DFT results

[MACE-MPA-0 (machine-learned potential)] CaAg in Cmcm: volume = 27.4 Å³/atom; vs experiment: volume = 27.22 Å³/atom (diffraction)
[DFT-LDA] tetragonal NiFe in P4mm: volume = 10.3 Å³/atom; vs experiment: NiFe (P4/mmm): volume = 11.49 Å³/atom (diffraction)
[SevenNet-0 (machine-learned potential)] monoclinic ordered Ga0.25Al0.75N in Pm, +0.75% biaxial strain in the (001) plane: volume = 11.0 Å³/atom
[DFT-LDA] Pb4SnSe4Te in R3m, -2.25% biaxial strain in the (0001) plane: volume = 28.1 Å³/atom
[DFT (PBE)] orthorhombic PbSrTi2O6 in Pmm2: volume = 13.9 Å³/atom
[DFT (PBEsol)] rhombohedral ordered In0.8Al0.2As0.4Sb0.6 in R3m: volume = 31.4 Å³/atom
[PET-MAD-S 1.6+D3(BJ) (machine-learned potential)] rhombohedral ScBiAl2O6 in R3, +0.8% uniaxial strain along [1-100]: volume = 10.3 Å³/atom
[DFT-LDA] orthorhombic Hf2ZrCN2 in Imm2, -1% biaxial strain in the (001) plane: volume = 11.4 Å³/atom
[PET-OMat-S (machine-learned potential)] orthorhombic LaZn2Pt3 in Cmmm, -0.8% uniaxial strain along [010]: volume = 18.5 Å³/atom
[DFT-LDA] orthorhombic BaPbZr2O6 in Pmm2: volume = 14.3 Å³/atom
[DFT (PBE)] monoclinic GeSiN2O in Cc, -1.5% biaxial strain in the (001) plane: volume = 12.8 Å³/atom
[DFT-LDA] rock-salt niobium carbide in Fm-3m: volume = 11.0 Å³/atom; vs experiment: volume = 11.16 Å³/atom (diffraction)
[rSCAN] zinc-blende magnesium oxide: volume = 11.9 Å³/atom; vs experiment: MgO (Fm-3m): volume = 9.34 Å³/atom (diffraction)
[PET-OMAD-S+D3(BJ) (machine-learned potential)] cubic titanium dioxide (TiO2) in Fd-3m: volume = 23.9 Å³/atom; vs experiment: TiO2 (P42/mnm): volume = 10.39 Å³/atom (300 K, diffraction)
[LAK] monoclinic Zr3GeSn2 in Cm: volume = 22.8 Å³/atom
[MACE-MPA-0 (machine-learned potential)] trigonal MgCo7O8 in P3m1, +1.5% uniaxial strain along [0001] (remark: not the ground state): volume = 12.5 Å³/atom
[GFN1-xTB (tight binding)] rhombohedral Bi8Te9 in R-3m: volume = 30.8 Å³/atom; vs experiment: volume = 34.02 Å³/atom (diffraction)
[rigid-ion Morse (force field)] body-centered tetragonal zinc oxide: volume = 12.1 Å³/atom; vs experiment: ZnO (P63mc): volume = 11.90 Å³/atom (293 K, diffraction)
[DFT (PBE)] willemite-II silicon nitride in I-43d, +3% biaxial strain in the (111) plane: volume = 10.2 Å³/atom; vs experiment: unstrained Si3N4 (P63/m): volume = 10.39 Å³/atom (150 K, diffraction)
[PET-MAD-S 1.6 (machine-learned potential)] gallium antimonide (GaSb), +0.75% uniaxial strain along [110]: volume = 29.0 Å³/atom
[MACE-MPA-0 (machine-learned potential)] CrVP2 in Imm2: volume = 12.7 Å³/atom
[DFT (r2SCAN)] In2PAs in Pm: volume = 27.1 Å³/atom
[DFT (PBEsol)] CaZnO2 in P3m1, +1% biaxial strain in the (0001) plane: volume = 11.7 Å³/atom
[DFT (PBEsol)] zinc-blende CdS in F-43m, -3% uniaxial strain along [001]: volume = 24.7 Å³/atom; vs experiment: unstrained CdS (F-43m): volume = 24.81 Å³/atom (diffraction)
[DFT (PBE)] Ba2TiSnO6 in P4/mmm, +3% uniaxial strain along [001]: volume = 14.0 Å³/atom
[DFT (PBE)] Co2Ge in Pnma: volume = 11.6 Å³/atom
[DFT (PBE)] tetragonal TiVO4 in I-4m2, at 8 GPa: volume = 10.8 Å³/atom
[PET-MAD-S 1.6 (machine-learned potential)] W2MoHfSi5 in Cm: volume = 14.6 Å³/atom
[DFT (PBE)] triclinic CuMnO2 in P-1, at 4.5 GPa: volume = 11.3 Å³/atom; vs experiment: CuMnO2 (C2/m) at ambient pressure: volume = 11.38 Å³/atom (diffraction)
[MACE-MPA-0 (machine-learned potential)] rhombohedral NaAgClBr in R3m: volume = 24.8 Å³/atom
[PBE+D3(BJ)] rhombohedral InSbSeTe2 in R3m: volume = 29.0 Å³/atom
[DFT (r2SCAN)] monoclinic ordered Ge0.75Si0.25 in C2/m, +1% uniaxial strain along [001]: volume = 22.2 Å³/atom